Computed values

1. Sn2GeSiO8 (Cmmm): PBEsol hole mass (harmonic mean over directions) 1.411 m_e
2. Ta$_{5}$Ge$_{3}$ (I4/mcm), (001) biaxial strain, ε = +1.5%: PBE density of states within about 0.4 eV of the Fermi level 0.400 states/eV per atom, energy relative to the unstrained cell 7.995 meV/atom, mean in-plane stress, positive in tension 5.003 GPa
3. aluminium nitride (P$\bar{6}$m2): rev-vdW-DF2 calculated smallest direct gap 1.787 eV; vs lab value: AlN (F-43m): smallest direct gap 5.93 eV (film, spectroscopic ellipsometry)
4. molybdenum sulfoselenide (C2/m), (100) biaxial strain, ε = +2%: GFN1-xTB (tight binding) (remark: doubtful: it relaxed to a cell whose proportions differ from the given one's by over 8%) volume 19.7 Å³/atom